{"compound": "CTiO4", "space_group": "Cmmm", "method": "PBE", "remark": "without LO-TO splitting", "top optical phonon [cm-1]": 853}
{"compound": "CsCl-type RbBr", "space_group": "Pm-3m, no. 221", "method": "r2SCAN", "remark": "without LO-TO splitting", "top optical phonon [cm-1]": 80, "lab value": "RbBr (Fm-3m): highest zone-centre phonon = 88 cm⁻¹ (film, far-infrared transmission)"}
{"compound": "B2 PdCu", "space_group": "Pm-3m, no. 221", "method": "PBE", "remark": "without LO-TO splitting", "top optical phonon [cm-1]": 209}
{"compound": "ordered Hg0.5Zn0.5S", "space_group": "P3m1, no. 156", "method": "PBEsol", "remark": "without LO-TO splitting", "top optical phonon [cm-1]": 333}
{"compound": "IrV3O8 (iridium vanadium oxide)", "space_group": "C2/m, no. 12", "method": "MACE-MPA-0 (machine-learned potential)", "remark": "without LO-TO splitting", "top optical phonon [cm-1]": 651}
{"compound": "CuPt-ordered GaAlAs2", "space_group": "R3m", "method": "PBE", "remark": "without LO-TO splitting", "top optical phonon [cm-1]": 352}
{"compound": "Hg2O (mercury oxide)", "space_group": "Pn-3m, no. 224", "method": "LDA", "remark": "without LO-TO splitting", "top optical phonon [cm-1]": 359}
{"compound": "Cu2InGaO4", "space_group": "P2/m", "system": "-2% uniaxial strain along [100]", "method": "LDA", "remark": "without LO-TO splitting", "top optical phonon [cm-1]": 708}
{"compound": "MoSe2 (molybdenum selenide)", "system": "nanosheet, under an in-plane biaxial strain of +2%", "method": "GFN1-xTB (tight binding)", "remark": "without LO-TO splitting", "top optical phonon [cm-1]": 294}
{"compound": "CdZnAsI", "space_group": "R3m, no. 160", "system": "-3% equibiaxial strain in (0001)", "method": "PBEsol", "remark": "without LO-TO splitting", "top optical phonon [cm-1]": 262}
{"compound": "InS (indium sulfide)", "system": "nanosheet, uniaxial strain ε_yy = -0.75%, y in-plane and ⊥ shortest lattice vector", "method": "PET-OMAD-S (machine-learned potential)", "remark": "without LO-TO splitting", "top optical phonon [cm-1]": 290}
{"compound": "GaAlNP", "space_group": "P3m1, no. 156", "system": "+0.8% equibiaxial strain in (0001)", "method": "SevenNet-l3i5 (machine-learned potential)", "remark": "without LO-TO splitting", "top optical phonon [cm-1]": 620}